Computed values

compound; symmetry; theory; cell volume per atom [Å^3/atom]; experimental value
Ca2CdSbP; Cmc21; r²SCAN; 26.3; -
scandium telluride Sc5Te6; C2/m; r²SCAN; 27.3; -
gallium tin oxide Ga2SnO4; P-62c; HSE06; 14.9; -
half-Heusler MgNiBi; -; r²SCAN; 19.9; -
Fe-Co compound FeCo2; I4/mmm; r²SCAN; 11.2; -
Sm3Ga5O12; Ia-3d; r²SCAN; 12.0; -
zirconium titanium nitride Zr2Ti2N3; C2/m; r²SCAN; 12.3; -
hexagonal delafossite YCuO2; -; r²SCAN+U+rVV10; 15.2; -
BiGa15Te8Se32; I-4; HSEsol; 25.8; -
Er-Ni-Al compound ErNi3Al9; R32; r²SCAN; 15.8; volume 16.05 Å³/atom (diffraction)
CaB2C6; Fmm2; HSE06; 11.4; -
Hf2S; C2/m; r²SCAN; 20.6; -
titanium cadmium nitride Ti4Cd2N; Fd-3m; r²SCAN; 15.5; -
Ac5Pt2O12; C2/m; r²SCAN; 16.8; -
niobium technetium arsenide NbTc2As; Fm-3m; r²SCAN; 14.9; -
Zr2TcCo; Fm-3m; r²SCAN; 17.1; -